- baddeleyite titania: GW (G₀W₀@r2SCAN) calculated E_gap 3.76 eV [experimental value: TiO2 (phase not stated): band gap = 3.0 eV (298 K)]
- mercuric selenide (I4̄3m): HSE06 (remark: doubtful) calculated E_gap 0.33 eV [experimental value: HgSe (F-43m): band gap = 0.0 eV (zero-gap material)]
- Mo3WTe8 (Imm2), +0.75% biaxial strain in the (010) plane: r2SCAN+rVV10 calculated E_gap 0.85 eV
- Ga₃LuC₃ (Cc): HSE06 calculated E_gap 0.96 eV
- TiHfCa₃O₇ (I4mm), external pressure of 8 GPa: GW (G₀W₀@r2SCAN) calculated E_gap 3.82 eV
- SnSiP2 (I-42d): HSE12s calculated E_gap 0.00 eV
- FeB-type manganese monoboride (Pnma), +1.5% (010) biaxial strain: r2SCAN calculated E_gap 0.00 eV [experimental value: unstrained MnB (Pnma): band gap = 0 eV (a metal, no gap)]
- InAlP2 (P3m1): WC calculated E_gap 1.37 eV [experimental value: Al0.5In0.5P (alloy, F-43m): smallest direct gap = 2.61 eV (film, 6e+17 carriers per cm³, p-type cladding layer in laser structure, photoreflectance)]
- Ru₃Zr₃Si₂Ge (P6̄2m), P6̄2m site ordering, fraction of unlike pairs = 50%: HSE03 calculated E_gap 0.00 eV
- titanite-type CaSi₂O₅: AK13 calculated E_gap 6.71 eV
- ZnO2 (Pa-3), +3% uniaxial strain along [110], other dimensions held: DD-PBE0 calculated E_gap 4.84 eV [experimental value: ZnO2 (Pa-3): band gap = 4.5 eV (nanostructure, optical measurement)]
- CuAuBi2Te6 (Cm), +2.4% uniaxial strain along [001], other dimensions held: PBEsol (remark: doubtful: the gap is so narrow that the bands may be crossed or inverted) calculated E_gap 0.08 eV
- Hg₃PbSSe₃ (P3m1), -3% (0001) biaxial strain: r2SCAN calculated E_gap 0.19 eV
- AlCrY₂O₆ (P4/mmm): M05-2X (remark: not the ground state) calculated E_gap 7.11 eV
- ErOH (F4̄3m): HSE06 calculated E_gap 1.44 eV
- Cu₂AgNi (P2/m), +2% (100) biaxial strain: HSE12s calculated E_gap 0.00 eV
- C6H10N2O4 (Ibam), at 4 GPa: LDA calculated E_gap 1.36 eV
- In₃Cu₃Ni₄ (P2/m): rVV10 calculated E_gap 0.00 eV
- Al₂NiCuRh₂ (Cmcm): PBEsol calculated E_gap 0.00 eV
- NbScSr₂O₆ (I4/m), same cell size and shape as Sr₂FeNbO₆: vdW-DF2 calculated E_gap 2.90 eV
- Hf8Ni4As3P (Cm): HSE06 calculated E_gap 0.00 eV
- Pt₂Pd₂Rh (C2/m): PBEsol+SOC calculated E_gap 0.00 eV
- TiHf₂Te₆ (C2/m): HSEsol calculated E_gap 0.00 eV
- LuSbO₄ (I4₁/amd): HSE06 (remark: doubtful: two programs disagree under PBEsol) calculated E_gap 4.15 eV